DFT results

[DFT-PBEsol] gallium phosphate (space group I-4): computed band gap = 4.8 eV [experiment: GaPO4 (P3121): band gap 7.1 eV]
[r2SCAN+D3(BJ)] Nb₂Se₃ (space group P2₁/m): density of states within about 0.4 eV of the Fermi energy = 0.456 states/eV per atom
[SevenNet-l3i5 (machine-learned potential)] ordered Ba₀.₅Sr₀.₅AuSi (space group P-6m2), (1+1) SL: formation energy = -0.6 eV/atom
[DFT-HSE06] ordered K₀.₅Rb₀.₅CuC₂ (space group P4/mmm), (2+2) SL: volume = 24 Å^3/atom
[DFT-PBEsol] Ta₃Rh (space group Pm-3n): formation energy = -0.3 eV/atom
[DFT-PBEsol] PtRhCo₈ (space group P4/m), (1+1) SL: volume = 11 Å^3/atom
[PET-OMat-S (machine-learned potential)] Fe₄PtNi (space group P6/mmm): formation energy = 0.0 eV/atom
[SevenNet-l3i5 (machine-learned potential)] SrAuSi (space group P-6m2): elastic stiffness constant C44 = 21.37 GPa, Hill-averaged Poisson ratio = 0.342, longitudinal sound velocity vl (polycrystalline) = 3.572 km s⁻¹, transverse elastic wave velocity in the polycrystal = 1.753 km s⁻¹, θD from elastic constants = 199.9 K
[LDA+U] cesium manganese bromide (space group P6₃/mmc) (remark: not the ground state): max. atomic spin moment ms = 4.599 μ_B [experiment: ordered moment 3.3 μB (for Mn, neutron diffraction)]
[DFT-PBEsol] LaCoGeP (space group P4/nmm): computed band gap = 0.0 eV
[DFT-HSE06] RbHSO₃ (space group P-1): volumetric mass density = 2.928 g/cc, mean distance to the closest neighbouring atom = 1.559 Å, a = 5.096 Å, lattice constant b = 5.950 Å, unit-cell parameter c = 6.820 Å, mean interatomic distance between rubidium and its 8 nearest neighbouring atoms = 3.080 Å
[PET-OMat-S (machine-learned potential)] TiIr2Cu (space group P4/mmm): elastic stiffness constant C44 = 140.5 GPa, maximum phonon frequency at Γ (simulation cell) = 222.3 cm-1, Hill-averaged Poisson ratio = 0.307, longitudinal sound velocity vl (polycrystalline) = 4.979 km s⁻¹, transverse elastic wave velocity in the polycrystal = 2.629 km s⁻¹, θD from elastic constants = 363.2 K
[DFT (LDA)] Mo₂Pd₃Au₃ (space group Pmmm), (1+1) SL: density of states within about 0.4 eV of the Fermi energy = 1.086 states/eV per atom
[DFT-r2SCAN] ZrAuGa (space group P6₃/mmc): formation energy = -0.6 eV/atom
[SevenNet-0 (machine-learned potential)] ordered TaVGe₀.₅Si₀.₅ (space group P4mm): compression modulus = 178 GPa
[LC-ωPBE] ordered SrSi₀.₅Ge₀.₅O₃ (space group P4/mmm), (1+1) SL: onset energy of strong light absorption (abs. coeff. 10/μm) = 9.699 eV, reflectivity at 589 nm = 6.379 %, refractive index at 589 nm = 1.676, k (589 nm) = 0.000, refractive index at 193 nm = 1.746, k (193 nm) = 0.000